Simulation summary

Compound, Space group, Case, Functional, Result, experiment
RbMgAgTe2, #119, -, GGA-PBEsol, volume per atom 30.7 Å3/atom, -
ScPdAs2, #129, -, PET-OMat-S (machine-learned potential), volume per atom 18.0 Å3/atom, -
Ca6SnSiO2, #123, "ordering with P4/mmm symmetry, 33% of pairs unlike", GGA-PBEsol, computed bandgap 0.00 eV, -
CdAl4As2P2S, Pm, "+1.5% biaxial strain in the (001) plane, other dimensions held", r²SCAN, E(ε) − E(0) 5.584 meV/atom; average in-plane stress (tensile positive) 2.673 GPa, -
aluminium nitride, #225, uniaxial strain ∥ [110]: -1%, WC, CBM effective mass 0.40 m0, -
BaSrRh2O6, #156, biaxially strained by +3.6% in the (0001) plane, vdW-DF-C09, DOS within ~0.2 eV of EF 0.601 states/eV per atom, -
WMoO5, #51, -, PBEsol+DMFT, computed bandgap 0.00 eV, -
C6H8O4, #1, biaxially strained by +1.2% in the (010) plane, PET-OMAD-S+D3(BJ) (machine-learned potential), volume per atom 8.6 Å3/atom, "unstrained C6H8O4 (P1): volume = 9.21 Å³/atom (293 K, diffraction)"